Calculated properties

formula	space group	system	theory	remark	result	observed
Fe3Al2B2	Cmmm	-	DFT-r2SCAN	the magnetic order is undecided	largest atomic moment 1.78 μB; magnetisation 0.00 T; size of the spin polarisation at Fermi level 0.00 %; lead of parallel spins over the best other order -1 meV per magnetic atom	-
Tl2MoF5(100) surface	C2/c	-	r2SCAN+U	-	ionization potential 5.5 eV	-
Rh4Zn3As	Im-3m	-	DFT-r2SCAN	-	formation energy -0.5 eV per atom	-
NdScO3	P63cm	-	DFT-r2SCAN	-	volume 14 Å³ per atom	NdScO3 (Pnma): volume 12.91 Å³/atom (diffraction)
FeIn3	P42/mnm	(212) surface	DFT-r2SCAN	-	surface energy 0.8 J/m²	-
Sc5HfN4	C2/m	-	DFT-r2SCAN	-	phonon-limited resistivity at 300 K along the best direction in r2SCAN 33.24 μΩ cm; ratio of the highest to the lowest resistivity by direction in r2SCAN 3.00; phonon-limited resistivity at 77 K by Ziman's formula in r2SCAN 4.15 μΩ cm; rise of the phonon-limited resistivity with temperature at 300 K in r2SCAN 0.447 % per K; Drude lifetime of the electrons at 300 K in r2SCAN 14.8 fs; plasma energy in r2SCAN 2.48 eV	-
Ruddlesden-Popper Sr2TiO4	-	-	r2SCAN+rVV10	-	formation energy -3.4 eV per atom	formation enthalpy -2288 kJ/mol (298 K, Kubaschewski's thermochemical tables)
BaTeS3	Pnma	-	AMSET without the carriers' screening of phonons (r2SCAN's bands fitted to HSE06's, with spin-orbit coupling)	-	share of polar phonons in the pure crystal's scattering of holes at 900 K 99 %; ratio of the best axis's peak power factor with holes at 900 K by AMSET to the worst axis's at that doping 2.9; peak power factor with holes at 900 K by AMSET along the best axis 6.5 μW/(cm K²); conductivity with 10¹⁹ holes per cm³ at 900 K by AMSET 1 S/cm; mobility with 10¹⁹ holes per cm³ at 900 K by AMSET 1 cm²/(V s)	-